Compound	Space group	Theory	Remark	Bulk modulus [GPa]	experiment
SbB4As5	R3m	SevenNet-l3i5 (machine-learned potential)	-	91	-
In₃Ga₄P₇	#160	GFN1-xTB (tight binding)	-	71	-
LiSr3NbO6	R-3c	PBE	-	91	-
HgTe	F-43m	PBE	-	35	bulk modulus = 42.3 GPa
cubic perovskite SrNbO₃	#221	PBE	-	174	-
B₆N₅Sb	#8	GFN1-xTB (tight binding)	doubtful: the cell is unstable against strain in DFT	241	-
ordered Mg₀.₅Cd₀.₅Se	#156	PBEsol	-	51	-
CoPtSi₄	#166	PET-OMat-S (machine-learned potential)	-	152	-
MnSnO₄	#65	MACE-MPA-0 (machine-learned potential)	-	165	-
CdZn5Te6	P3m1	LDA	-	53	-
WSSe	#156	LDA	-	60	-
Pb₂TiSnO₆	#123	PBE	-	159	-
ZrTaC₂	#123	PBE	-	272	-
Cs₂NaGaF₆	#225	PBE+D3(BJ)	-	39	-
AsScSeTe₂	#160	PBE+D3(BJ)	-	52	-
rock-salt LaN	Fm-3m	PBE	-	123	bulk modulus = 135 GPa (rocksalt (B1), powder, 300 K, high-pressure XRD)